As measured, V2O3 (R-3c) has a shear modulus of 81.2 GPa (α-Al2O3 type (trigonal), single crystal, 298 K, Hill average, ultrasonic pulse), a Poisson's ratio of 0.294 (α-Al2O3 type (trigonal), single crystal, 298 K, Hill average, ultrasonic pulse), a C11 of 265 GPa (high-temperature metallic phase, 298 K), a C12 of 71 GPa (trigonal, single crystal, 293 K, ultrasonic) and a C13 of 148 GPa (trigonal, single crystal, 293 K, ultrasonic). Within revPBE, karelianite (vanadium trioxide) is found to have an isotropic shear modulus of 93.6 GPa, an isotropic Young's modulus of 242 GPa, an isotropic Poisson's ratio of 0.293, an elastic constant C11 of 287 GPa, an elastic constant C12 of 124 GPa and an elastic constant C13 of 154 GPa.
As measured, Be2SiO4 (R-3) has a shear modulus of 98.9 GPa (isotropic average of measured elastic constants), a C11 of 341.9 GPa, a C12 of 148 GPa (phenacite, single crystal, 298 K) and a C13 of 136 GPa (phenacite, single crystal, 298 K). phenacite (beryllium orthosilicate) was studied in BLYP, where its isotropic shear modulus equals 98.7 GPa, its isotropic Young's modulus equals 248 GPa, its isotropic Poisson's ratio equals 0.257, its elastic constant C11 equals 306 GPa, its elastic constant C12 equals 122 GPa and its elastic constant C13 equals 79.0 GPa.
Within optB88-vdW, chalcopyrite ZnGeP2 in I-42d is found to have an isotropic shear modulus of 48.6 GPa, an isotropic Young's modulus of 120 GPa, an isotropic Poisson's ratio of 0.232, an elastic constant C11 of 119 GPa, an elastic constant C12 of 51.0 GPa and an elastic constant C13 of 52.5 GPa.
calcite-type cobaltous carbonate was studied in vdW-DF3-opt2, where its isotropic shear modulus equals 57.1 GPa, its isotropic Young's modulus equals 149 GPa, its isotropic Poisson's ratio equals 0.310, its elastic constant C11 equals 249 GPa, its elastic constant C12 equals 116 GPa and its elastic constant C13 equals 83.9 GPa.
Within revPBE, spinel zinc thiochromite is found to have an isotropic shear modulus of 39.3 GPa, an isotropic Young's modulus of 102 GPa, an isotropic Poisson's ratio of 0.290, an elastic constant C11 of 124 GPa, an elastic constant C12 of 58.8 GPa and an elastic constant C13 of 58.8 GPa.
fluorite-type AuGa2 was studied in r2SCAN, where its isotropic shear modulus equals 19.0 GPa, its isotropic Young's modulus equals 53.1 GPa, its isotropic Poisson's ratio equals 0.400, its elastic constant C11 equals 105 GPa, its elastic constant C12 equals 80.3 GPa and its elastic constant C13 equals 80.3 GPa.
Within PBE0, post-perovskite CaO3Pt is found to have an isotropic shear modulus of 83.2 GPa, an isotropic Young's modulus of 215 GPa, an isotropic Poisson's ratio of 0.291, an elastic constant C11 of 394 GPa, an elastic constant C12 of 97.7 GPa and an elastic constant C13 of 63.8 GPa.
Experimentally, Cd (P63/mmc) has a shear modulus of 24.2 GPa, a Young's modulus of 55 GPa (298 K), a Poisson's ratio of 0.3 (hexagonal, polycrystal), a C11 of 110 GPa (hcp, single crystal, 298 K), a C12 of 39.5 GPa (hexagonal, single crystal, 300 K) and a C13 of 38.3 GPa (hcp, single crystal, 298 K). Within revPBE+D3, hcp elemental cadmium is found to have an isotropic shear modulus of 23.3 GPa, an isotropic Young's modulus of 61.5 GPa, an isotropic Poisson's ratio of 0.323, an elastic constant C11 of 109 GPa, an elastic constant C12 of 47.0 GPa and an elastic constant C13 of 42.3 GPa.
Experimentally, EuB6 (Pm-3m) has a C11 of 415 GPa (single crystal, 200 K, ultrasonic) and a C12 of 42 GPa (single crystal, 200 K, ultrasonic). europium hexaboride (EuB6) in Pm-3m was studied in LDA, where its isotropic shear modulus equals 112 GPa, its isotropic Young's modulus equals 274 GPa, its isotropic Poisson's ratio equals 0.227, its elastic constant C11 equals 475 GPa, its elastic constant C12 equals 13.5 GPa and its elastic constant C13 equals 13.5 GPa.
As measured, BeTe (F-43m) has a C11 of 89 GPa (film, Raman frequencies of folded acoustic phonons). BeTe in F-43m was studied in SCAN, where its isotropic shear modulus equals 42.8 GPa, its isotropic Young's modulus equals 104 GPa, its isotropic Poisson's ratio equals 0.209, its elastic constant C11 equals 101 GPa, its elastic constant C12 equals 38.4 GPa and its elastic constant C13 equals 38.4 GPa.
In experiments on NaClO3 (P213), the shear modulus is 13.56 GPa (cubic, 298 K, Hill average of single-crystal constants, resonance), the Poisson's ratio is 0.277 (cubic, 298 K, Hill average of single-crystal constants, resonance), the C11 is 50.9 GPa (cubic, single crystal) and the C12 is 14.1 GPa (single crystal, 293 K, ultrasonic). NaClO3 in P213 was studied in HSEsol, where its isotropic shear modulus equals 15.3 GPa, its isotropic Young's modulus equals 38.8 GPa, its isotropic Poisson's ratio equals 0.270, its elastic constant C11 equals 54.0 GPa, its elastic constant C12 equals 15.2 GPa and its elastic constant C13 equals 15.2 GPa.
Within optB86b-vdW, titanite (calcium titanosilicate) in C2/c is found to have an isotropic shear modulus of 68.0 GPa, an isotropic Young's modulus of 174 GPa, an isotropic Poisson's ratio of 0.277, an elastic constant C11 of 202 GPa, an elastic constant C12 of 76.9 GPa and an elastic constant C13 of 62.2 GPa.